## AgCuAuI2Br2 (Aem2)
r2SCAN-L results
average DOS within approximately ±0.4 eV of the Fermi level: 0.845 states/eV per atom

## monoclinic Ag1 Nb4 Ru5 (C2/m)
r²SCAN results
calculated band gap: 0.0 eV

## trigonal C2 N2 Ru1 W3 (P3m1)
GGA-PBEsol results
average DOS within approximately ±0.2 eV of the Fermi level: 0.508 states/eV per atom

## tetragonal ordered PdNiGe₀.₅Si₀.₅ (P4mm)
GGA-PBEsol results
average DOS within approximately ±0.2 eV of the Fermi level: 0.153 states/eV per atom

## CrTa4ZrB6 (P2/m)
r²SCAN results
mean bond length between the Zr site and its 6 nearest neighbours: 2.328 Å

## monoclinic C₂₈H₁₆N₂ (C2/c), under an applied pressure of 1.5 GPa
DFT-LDA results
calculated band gap: 1.5 eV

## HfTa2TiO8 (P2/m)
MACE-MPA-0 (machine-learned potential) results
bulk modulus B: 198 GPa

## monoclinic Bi1 P1 (C2/m), under an applied pressure of 0.5 GPa
GGA-PBEsol results
average volume per atom: 27 A^3/atom

## RuSi (P63/mmc)
GW (G0W0 from PBEsol) results
calculated band gap: 0.0 eV
experiment: RuSi (P213): band gap 0.31 eV (activated resistivity)

## trigonal Ge4 Pt1 (P3₁21)
HSE results
ΔE_f: -0.1 eV atom⁻¹

## cubic perovskite CsMgF₃, starting from the Pm-3m structure
AFQMC results
average volume per atom: 15 A^3/atom

## orthorhombic As3 Cu1 Ge2 (Imm2)
r²SCAN results
remark: doubtful: the average over energy may be far from the value at the Fermi level itself, and can even change the other way
average DOS within approximately ±0.2 eV of the Fermi level: 0.090 states/eV per atom

## B2 CuTi (Pm-3m)
r²SCAN results
remark: without LO-TO splitting
highest optical phonon frequency at Γ: 209 cm-1

## Cs2O (R-3m), on the lattice of Rb2O
HISS+SOC results
remark: doubtful: it relaxed to a cell whose proportions differ from the given one's by over 8%
calculated band gap: 3.1 eV
experiment: Cs2O (phase not stated): band gap 2.0 eV (film, n-doped surface layer)

## trigonal ordered Cd₀.₁₂₅Zn₀.₈₇₅O (P3m1), biaxially strained by -1% in the (112̄0) plane
r²SCAN results
energy difference ΔE with respect to the unstrained lattice: 1.337 meV per atom
average of the two in-plane principal stresses (tension taken as positive): -1.758 GPa

## tetragonal Al3 Cu2 Zn1 (P4/mmm)
SevenNet-0 (machine-learned potential) results
remark: doubtful: it relaxed to a cell whose proportions differ from the given one's by over 8%
second-order elastic constant C11: 87.27 GPa
second-order elastic constant C12: 105.8 GPa
second-order elastic constant C13: 90.65 GPa
second-order elastic constant C33: 129.2 GPa
second-order elastic constant C44: 30.51 GPa

## trigonal F6 In1 Mn1 V1 (P3̄1c)
PBEsol+U results
remark: doubtful: it includes the strain energy of another functional's geometry
E − E(P312 ordering): -0.497 meV per atom

## trigonal Hg5 S2 Te4 Zn1 (P3m1)
GGA-PBEsol results
bulk modulus B: 47 GPa

## tetragonal Fe2 Ga1 Ti1 (P4/mmm)
HSE results
remark: doubtful
magnetic moment: 0.7 Bohr magnetons per atom

## tetragonal Be1 Ge1 Hg1 Se4 (I4̄)
r²SCAN results
second-order elastic constant C13: 37.00 GPa
second-order elastic constant C33: 63.94 GPa
second-order elastic constant C44: 33.14 GPa
Poisson's ratio (Voigt–Reuss–Hill average): 0.274
polycrystalline longitudinal sound velocity: 3.605 km/s
aggregate shear-wave velocity V_S: 2.012 km/s

## orthorhombic Cd1 K2 Si1 Te4 (Fmm2), biaxially strained by +1.5% in the (010) plane
r2SCAN+rVV10 results
calculated band gap: 0.9 eV

## monoclinic C₈H₂Cl₄O₄ (C2/m), under an applied pressure of 4.5 GPa
PET-MAD-S 1.6+D3(BJ) (machine-learned potential) results
average volume per atom: 12 A^3/atom

## Ba2Pt2Au2BiAsP2 (P4mm)
MACE-MPA-0 (machine-learned potential) results
remark: without LO-TO splitting
highest optical phonon frequency at Γ: 239 cm-1

## Rb2AgCuTe2 (P-6m2), on the lattice of K2AgCuTe2
r²SCAN results
calculated E_g (direct): 0.949 eV

## monoclinic O4 S1 Te1 (C2/c), under an applied pressure of 2 GPa
HSE06+D3 results
calculated E_g (direct): 4.013 eV
hole effective mass m_h* harmonically averaged over directions: 2.231 m₀

## HfZr2SnTe8 (P2/m)
DFT-LDA results
remark: doubtful: it includes the strain energy of another functional's geometry
ΔE_f: -0.6 eV atom⁻¹

## tetragonal Pd3 Sc2 Y1 (P4/mmm), (001) plane strained biaxially by +1.6%, remaining dimensions unchanged
GGA-PBEsol results
average DOS within approximately ±0.2 eV of the Fermi level: 0.680 states/eV per atom
average of the two in-plane principal stresses (tension taken as positive): 3.828 GPa

## orthorhombic ordered Mg₀.₂Zn₀.₈S₀.₈Se₀.₂ (Imm2)
vdW-DF3-opt2 results
average volume per atom: 21 A^3/atom

## triclinic Al2 C6 Cl10 N2 S4 (P1̄), -2% uniaxial strain parallel to [001]
HSE06+D3 results
calculated band gap: 1.5 eV

## Zr4Pt7Ge6 (Im-3m)
DFT-LDA results
average DOS within approximately ±0.4 eV of the Fermi level: 0.736 states/eV per atom

## tetragonal Ba3 Li1 Mg4 (P4/mmm)
PET-MAD-S 1.6 (machine-learned potential) results
lowest q = 0 optical phonon frequency ν_opt (minus sign if imaginary): 34.66 cm-1

## orthorhombic As1 Bi4 Sc5 (Immm)
BEEF-vdW results
average DOS within approximately ±0.2 eV of the Fermi level: 0.215 states/eV per atom